formula  space group  case  functional  remark  result  experimental value
ordered Zr0.5Ti0.5O2  #11  (010) slab, film thickness 7.2 Å  DFT (PBEsol)  -  calculated smallest direct gap 3.389 eV  bulk Zr0.5Ti0.5O2 (alloy, Pbcn): band gap = 3.65 eV (diffuse reflectance at room temperature)
HfTi2CN2  #139  neutral H interstitial, supercell size: 30 atoms  DFT (PBE)  -  density of states within about 0.4 eV of the Fermi level 0.357 states/eV per atom  -
Fe3Mn  #187  (11-20) slab, film thickness 4.9 Å  PW91  doubtful  calculated band gap 0.0 eV  -
Pd4Au3Ag2In3  Imm2  (010) surface, 18.9 Å film  DFT (r2SCAN)  -  work function 4.4 eV  -
NiGaS2Br2  -  sheet  DFT (PBEsol)  -  density of states within about 0.4 eV of the Fermi level 0.405 states/eV per atom; spin polarisation near the Fermi level 4.80 %; largest spin moment on one atom 0.051 μB  -
GeSi2  #12  (001) slab, slab thickness 4.5 Å, H-passivated  DFT (LDA)  -  ionization energy 4.9 eV  -
chalcopyrite silver indium disulfide  #122  (110) slab, film thickness 8.4 Å  revPBE  -  ionization energy 5.7 eV  -
ordered MgS0.5Se0.5  #166  (11-20) slab, film thickness 7.5 Å  HSE06@PBE  -  electron affinity 3.3 eV  -
Zn3MgCd2O6  #1  -  MACE-MPA-0 (machine-learned potential)  -  volume 14 Å³/atom  -
GaAlN2  Pmc21  Hg substituting for Ga, 1 in 8  revTPSS  doubtful: it includes the strain energy of another functional's geometry  substitution energy 5.2 eV  -
IrAl3  Pm-3m  (111) surface, 6.7 Å film  DFT (PBEsol)  -  mean distance to the nearest neighbour 2.665 Å; distance between the film's outermost nuclei 4.609 Å; shortest distance between two atoms 2.635 Å  -
Pb3Sn3S3TeSe2  Cm  -  DFT (PBE)  -  energy of formation -0.5 eV/atom  -
zinc-blende ZnS  F-43m  (110) surface, 13.3 Å film  RPBE  -  surface energy 0.4 J/m2  -
sinoite (disilicon dinitride oxide)  -  (010) slab, film thickness 8.3 Å  DFT (r2SCAN)  doubtful: it includes the strain energy of another functional's geometry  surface energy 2.3 J/m2  -
titanium monosilicide  #65  -  DFT (LDA)  -  lattice constant a 3.587 Å; lattice constant b 4.087 Å; lattice constant c 3.766 Å; density 4.569 g/cm³; mean distance to the nearest neighbour 2.600 Å; shortest distance between two atoms 2.600 Å  TiSi (FeB type, Pnma): density = 4.34 g/cm³
ZrHf2CN2  #164  (10-10) slab, film thickness 8.4 Å  DFT (r2SCAN)  -  work function 3.9 eV  -
Sn2AuCu5  #38  Pb on the Sn site (site 2 of 2), with 12.5% lead  DFT (r2SCAN)  -  density of states within about 0.4 eV of the Fermi level 0.258 states/eV per atom  -
hafnium(IV) telluride  #164  neutral Te interstitial, supercell size: 27 atoms  PBE+D3(BJ)  -  density of states within about 0.4 eV of the Fermi level 0.360 states/eV per atom  -
lithium tetrathiophosphate  #121  (100) slab, film thickness 5.6 Å  DFT (LDA)  -  electron affinity 3.1 eV  -
IrCoSi4  R-3m  neutral Si-on-Co antisite, 24-atom cell  DFT (PBEsol)  -  density of states within about 0.4 eV of the Fermi level 0.294 states/eV per atom  -
BaAg2SnS4  I222  (010) surface, 10.7 Å film  DFT (r2SCAN)  -  mean distance to the nearest neighbour 2.516 Å; distance between the film's outermost nuclei 10.16 Å; shortest distance between two atoms 2.395 Å  -
rubidium hexaiodoplatinate(IV)  #225  Se on the I site, 1/24 substitution  TPSS  -  net spin moment of the cell 1 μB; largest spin moment on one atom 0.446 μB  -
Sr3P4  #43  (010) slab, film thickness 4.3 Å  DFT (r2SCAN)  -  mean distance to the nearest neighbour 2.578 Å; distance between the film's outermost nuclei 2.710 Å; shortest distance between two atoms 2.257 Å  -
SnGe  F-43m  (110) surface, 8.8 Å film, hydrogen-capped  DFT (PBE)  -  surface energy relative to the bulk and H2 molecules 0.421 J/m²  -
AlVSe2S2  Pm  sheet, 1 layer  PBE+D3(BJ)  -  net moment 0.1 μB/atom  -
Pb3ZrSn2O9  Amm2  -  DFT (PBEsol)  -  volume 14 Å³/atom  -
alpha-elemental bismuth  -  (11-20) slab, film thickness 4.6 Å  DFT (PBE)  -  mean distance to the nearest neighbour 3.073 Å; distance between the film's outermost nuclei 1.924 Å; shortest distance between two atoms 3.073 Å  -
ZrSiC2  #186  (11-20) slab, film thickness 8.3 Å  hybrid DFT (HSE06)  -  calculated band gap 1.7 eV  -
Au3Mg2  P-3m1  (0001) surface, 16.8 Å film  DFT (r2SCAN)  doubtful  density of states within about 0.2 eV of the Fermi level 0.357 states/eV per atom  -
Cu3Au-type Ni3Pt  -  (111) slab, film thickness 10.6 Å  DFT (PBE)  -  mean distance to the nearest neighbour 2.547 Å; distance between the film's outermost nuclei 8.462 Å; shortest distance between two atoms 2.516 Å  -
TaYBr4Cl4  #3  -  PBE+D3(BJ)  -  mean electron mass 2.00 m_e  -
silver gallate  #122  (110) slab, film thickness 5.4 Å  DFT (PBEsol)  -  surface energy 1.0 J/m2  -